Computed values

Calculations on Ni<sub>4</sub>VMg<sub>3</sub> in R-3m, #166 with BEEF-vdW yield a theoretical E<sub>gap</sub> of 0.0 eV.
Measurements on MnSr2Ge2OS6 (P-421m) find a band gap of 3.2 eV (powder, diffuse reflectance). With HSE06 hybrid DFT, we obtain for MnSr<sub>2</sub>Ge<sub>2</sub>OS<sub>6</sub> in P-42<sub>1</sub>m, #113 (spin polarization neglected) a theoretical E<sub>gap</sub> of 0.0 eV.
With DFT (PBEsol), we obtain for SnCa<sub>2</sub>Sr<sub>4</sub>GeSe<sub>8</sub> in C2/m, #12 (+3.6% shear deformation between [001] and [010]) a strain energy per atom of 5.765 meV/atom and a shear stress τ of 1.874 GPa.
Calculations on GaAlIr<sub>2</sub>Fe<sub>2</sub>Hf<sub>2</sub> in P-4m2, #115 with r2SCAN meta-GGA (remark: doubtful: two programs disagree under PBEsol) yield an extinction coefficient at 193 nm of 2.382.
With PBEsol+DMFT, we obtain for La4Ni3PtO10 in P-1 (-2% biaxial strain in the (001) plane) a highest long-lived on-site d-electron moment in the paramagnetic (PM) phase of 1.827 μ_B and a largest instantaneous d-electron local moment of 1.881 μ_B.
With DFT (PBEsol), we obtain for Si<sub>3</sub>Sb<sub>4</sub> in P-43m, #215 a VRH Poisson's ratio of 0.290, a longitudinal sound speed in the polycrystalline material of 4.025 km s⁻¹, a polycrystalline transverse sound velocity of 2.188 km s⁻¹ and a Debye characteristic temperature from elastic data of 241.3 K.
Calculations on HgGe<sub>3</sub>C<sub>2</sub> in P3m1, #156 with PET-MAD-S 1.6 (machine-learned potential) yield an elastic stiffness constant C<sub>44</sub> of 48.84 GPa, a VRH Poisson's ratio of 0.318, a longitudinal sound speed in the polycrystalline material of 4.633 km s⁻¹, a polycrystalline transverse sound velocity of 2.392 km s⁻¹ and a Debye characteristic temperature from elastic data of 311.0 K.
Calculations on Ru<sub>2</sub>Ge<sub>3</sub> in R-3c, #167 ((10-10)-plane biaxial strain: +1%) with r2SCAN meta-GGA yield a strain energy per atom of 2.610 meV/atom and an average in-plane stress (tensile positive) of 2.588 GPa.
With r2SCAN+D3(BJ), we obtain for β-tellurium dioxide (external pressure of 4 GPa) an effective mass of electrons of 0.52 m_0.
Calculations on Sn<sub>2</sub>NbS<sub>3</sub>Se<sub>3</sub> in R3, #146 with MACE-MPA-0 (machine-learned potential) (remark: doubtful: it includes the strain energy of another functional's geometry) yield an enthalpy of formation of -0.5 eV per atom.
With SevenNet-l3i5 (machine-learned potential), we obtain for Mo<sub>2</sub>VSi<sub>2</sub>C<sub>5</sub> in P3m1, #156 a mean atomic volume of 12 Å^3/atom.
Calculations on ZrTiSn2Se2 in P4mm with r2SCAN meta-GGA yield an enthalpy of formation of -0.8 eV per atom.
With PET-MAD-S 1.6 (machine-learned potential), we obtain for GaInAsSb in P4/mmm, #123 a bulk modulus B of 59 GPa.
Calculations on Y2ScGaN4 in Fmmm with r2SCAN meta-GGA yield a mean atomic volume of 13 Å^3/atom.
With r2SCAN-L, we obtain for Zr<sub>3</sub>HfSb<sub>2</sub>As<sub>2</sub> in P3m1, #156 a mean atomic volume of 22 Å^3/atom.
With MS2, we obtain for SnFeBiSrO<sub>6</sub> in R3, #146 (remark: not the ground state) a magnetization M of 0.1 μB per atom.
With r2SCAN meta-GGA, we obtain for LaPS in Pnma (+1.5% uniaxial strain along [100]) a mean atomic volume of 23 Å^3/atom.
With r2SCAN meta-GGA, we obtain for Pd<sub>5</sub>PtAs in P4/mmm, #123 ((001)-plane biaxial strain: +0.75%) a DOS within ~0.2 eV of E<sub>F</sub> of 0.618 states/eV per atom, a strain energy per atom of 1.110 meV/atom and an average in-plane stress (tensile positive) of 1.543 GPa.
As measured, N2 (Pa-3) has an optical gap of 8.5 eV (film, 6 K, VUV absorption). With HSE06+D3, we obtain for nitrogen in Immm, #71 (external pressure of 1.5 GPa) a theoretical direct band gap of 9.465 eV and a median ħω of optical transitions of 13.64 eV.
With r2SCAN meta-GGA, we obtain for Cu<sub>4</sub>Ni<sub>5</sub>Co in P4/mmm, #123 (-2.4% axial strain along [100] at fixed cross-section) a magnetization M of 0.4 μB per atom.
Calculations on InSc<sub>2</sub>GaN<sub>4</sub> in P2/m, #10 with DFT (PBEsol) (remark: without LO-TO splitting) yield a highest phonon wavenumber at q = 0 (without LO–TO splitting) of 648 1/cm.
Calculations on Co3Al2 in R-3m with MACE-MPA-0 (machine-learned potential) yield a mean atomic volume of 13 Å^3/atom.
With DFT (PBEsol), we obtain for Al<sub>2</sub>CuMo in P4/mmm, #123 ((100)-plane biaxial strain: -2.4%) a DOS within ~0.2 eV of E<sub>F</sub> of 0.606 states/eV per atom, a Fermi-surface average of v<sub>F</sub> of 3.599 10⁵ m/s, a strain energy per atom of 11.76 meV/atom and an average in-plane stress (tensile positive) of -6.068 GPa.
With r2SCAN meta-GGA, we obtain for Be<sub>2</sub>Mg<sub>3</sub>Se<sub>3</sub>Te<sub>2</sub> in R3m, #160 (external pressure of 4 GPa) a length of lattice vector a of 3.774 angstrom, a cell parameter along the c axis of 46.88 angstrom, a mass density of 5.023 g/cm^3, a mean distance to the closest neighbouring atom of 2.630 angstrom and a ⟨d<sub>NN</sub>⟩ (Mg site, 6-fold coordination) of 2.759 angstrom.
Calculations on Sc<sub>2</sub>H<sub>2</sub>FBr<sub>3</sub> in P3m1, #156 with PET-MAD-S 1.6+D3(BJ) (machine-learned potential) yield an enthalpy of formation of -2.0 eV per atom.
Calculations on GaInPt<sub>4</sub>Hf<sub>4</sub>Sb<sub>2</sub> in I-4, #82 with DFT (PBEsol) yield an effective mass of electrons of 0.77 m_0.
With r2SCAN meta-GGA, we obtain for TaInAgLiTe<sub>4</sub> in P222, #16 an enthalpy of formation of -0.3 eV per atom.
With r2SCAN+SOC, we obtain for Sc2HfZr3Zn6 in I4mm (+2% biaxial strain in the (001) plane, other dimensions held) a DOS within ~0.4 eV of E<sub>F</sub> of 0.666 states/eV per atom.
With rev-vdW-DF2, we obtain for PoSbBr in P3m1, #156 an enthalpy of formation of -0.5 eV per atom.
With r2SCAN meta-GGA, we obtain for SnCdPb<sub>2</sub>S<sub>4</sub> in P4mm, #99 ((001)-plane biaxial strain: +1.5%) a length of lattice vector a of 4.196 angstrom, a cell parameter along the c axis of 11.58 angstrom, a mass density of 6.301 g/cm^3, a mean distance to the closest neighbouring atom of 2.726 angstrom, a minimum distance from S to its nearest neighbors of 2.588 angstrom and a maximum distance from S to its first-shell neighbors of 3.245 angstrom.
With DFT-LDA, we obtain for a sheet of SnSeTe a WF of 5.4 eV.
Calculations on α-cesium lead trichloride with DFT (PBEsol) yield an effective mass of electrons of 0.24 m_0.